Crystal & Space group & System & Theory & Remark & Result & expt. \\
\hline
cristobalite-like boron arsenate(100) slab & - & 6.9 Å thick film & PBE0@PBE & - & E$_{vac}$ − E$_{CBM}$ 2.48 eV & - \\
polar orthorhombic zirconia(100) slab & - & 8.0 Å thick film & PBEsol & - & ionization potential 7.17 eV & - \\
CdHgZn$_2$S$_4$ & Cm & neutral antisite mercury on the cadmium sublattice (Hg$_{Cd}$), biaxially strained by +1% in the (10$\bar{1}$0) plane, supercell of 32 atoms, pure-element chemical potentials & r²SCAN & - & energy of formation 1.21 eV & - \\
Ga$_3$ScAl$_2$N$_6$ & P31m & - & PBE & - & lattice constant a 5.630 Å; c lattice constant 5.157 Å; volumetric mass density 4.599 g/cm^3; average nearest-neighbor distance 1.944 Å; shortest interatomic distance d$_{min}$ 1.894 Å & - \\
fluorite-type lutetium dihydride & Fm$\bar{3}$m & - & PBEsol & - & D(E) averaged from about 0.2 eV below to about 0.2 eV above E$_F$ 0.190 states/eV per atom; ⟨v$_F$⟩ 7.243 10⁵ m/s & - \\
TaSiAs & P4/nmm & neutral hydrogen interstitial (H$_{i}$), periodic cell with 24 atoms & PBEsol & - & D(E) averaged from about 0.4 eV below to about 0.4 eV above E$_F$ 0.258 states/eV per atom & - \\
TaNb$_2$N$_3$ & P$\bar{6}$m2 & vanadium dopant on a niobium site, biaxial ε$_∥$ = +1.5% on (0001), doping level 1/8 & PBEsol & - & lattice constant a 2.975 Å; c lattice constant 8.477 Å; mean distance between the dopant and its 6 nearest neighbours 2.197 Å; volume change per atom -0.771 % & - \\
ordered Ge$_{0.25}$Si$_{0.75}$ & Fmm2 & arsenic dopant on a germanium site (As$_{Ge}$), substituted fraction x = 1/8 & vdW-DF2 & doubtful: it includes the strain energy of another functional's geometry & substitution energy 0.51 eV & - \\
ordered SnS$_{0.5}$Se$_{0.5}$ & R$\bar{3}$m & - & optB86b-vdW & doubtful: it includes the strain energy of another functional's geometry & formation energy per atom -0.54 eV per atom & - \\
W2MoS6 & Cm & sheet, 1 layer & PBE+D3(BJ) & - & E$_{vac}$ − E$_{CBM}$ 3.89 eV & - \\
boron thiophosphate(100) slab & I$\bar{4}$ & 7.9 Å thick film & PBEsol & - & ionization potential 5.61 eV & - \\
SnSi$_2$(100) slab & I4$_1$/amd & 8.2 Å thick hydrogen-passivated film & WC & - & ionization potential 4.39 eV & - \\
WSSe & Pm & nanosheet, thickness of 4 layers & HSE06 & - & calculated band gap 1.01 eV & WSSe (P3m1): optical gap = 1.89 eV (film, 1 layer, 4 K, reflectance contrast and photoluminescence) \\
ordered Ge$_{0.5}$Si$_{0.5}$O$_2$(100) slab & Pmn2$_1$ & 8.4 Å thick film & PBE+D3(BJ) & - & calculated band gap 1.12 eV & - \\
GaAlO$_3$ & R$\bar{3}$ & - & PBE & - & formation energy per atom -2.38 eV per atom & - \\
Pb$_3$CdTe$_4$(100) slab & C2/m & 21.9 Å thick film & HSE06@PBE & - & E$_{vac}$ − E$_{CBM}$ 3.42 eV & - \\
tin disulfide(001) slab & Fd$\bar{3}$m & 7.9 Å thick film & PBE & - & E$_{vac}$ − E$_{CBM}$ 5.02 eV & SnS2 (2H polytype, hexagonal layered, P-3m1): electron affinity = 4.16 eV (single crystal, (001) face, 300 K, IPES and XPS secondary electron cut-off) \\
1T-hafnium disulfide & - & nanosheet, thickness of 3 layers & MS2 & - & ionization potential 6.60 eV & - \\
B$_{12}$P$_6$As$_3$BiSb$_2$ & Pm & neutral missing boron atom (v$_{B}$) (site 7 of 9), vs. pure elements, 24 atoms/cell & rSCAN & doubtful: it includes the strain energy of another functional's geometry & energy of formation 0.88 eV & - \\
CuSe2 & Pnnm & (001) surface, 9.5 Å film & r²SCAN & - & D(E) averaged from about 0.2 eV below to about 0.2 eV above E$_F$ 0.582 states/eV per atom & - \\
RbTiPBr$_2$ & P$\bar{6}$m2 & - & PBEsol & without LO-TO splitting & highest phonon wavenumber at q = 0 (without LO–TO splitting) 324 cm-1 & - \\
TaSbO$_5$ & Pm & nitrogen dopant on an oxygen site (N$_{O}$) (next to 2 Sb), substituted fraction x = 1/20 & r²SCAN & doubtful: it includes the strain energy of another functional's geometry & substitution energy 4.62 eV & - \\
AgAl$_3$ & - & (11$\bar{2}$0) thin film, about 10 Å thick, with mercury in place of the outermost silver & RPBE & - & WF 3.80 eV & - \\
PdNiGe$_2$(100) slab & Pmn2$_1$ & 5.3 Å thick film & PBE & - & surface formation energy 1.11 J/m^2 & - \\
niobium(111) slab & - & 13.2 Å thick film & EAM (force field) & - & surface formation energy 2.47 J/m^2 & Nb (Im-3m): mean surface energy = 2.1 J/m² (high temperature, near melting point) \\
K$_3$NaTe$_2$O$_6$ & P$\bar{3}$ & - & HSE06@PBE & - & calculated band gap 4.76 eV & - \\
Ge$_2$PBr & Pmn2$_1$ & nanosheet, thickness of 2 layers & LDA & - & ionization potential 5.48 eV & - \\
MnP-type platinum monogermanide(001) slab & - & 9.3 Å thick film & PBE & - & WF 4.63 eV & - \\
InGa$_2$AlSb$_4$(11$\bar{2}$0) slab & R3m & 11.0 Å thick film & PBEsol & - & ionization potential 4.61 eV & - \\
germanium diselenide(110) slab & I$\bar{4}$2d & 8.5 Å thick film & LDA & - & E$_{vac}$ − E$_{CBM}$ 4.78 eV & - \\
calcium nitride chloride(11$\bar{2}$0) slab & R$\bar{3}$m & 10.9 Å thick film & HSE06@PBE & - & calculated minimum direct band gap 2.247 eV & - \\
HfVSi & P4/nmm & - & PET-OMAD-S (machine-learned potential) & - & cell volume per atom 15.6 A^3/atom & - \\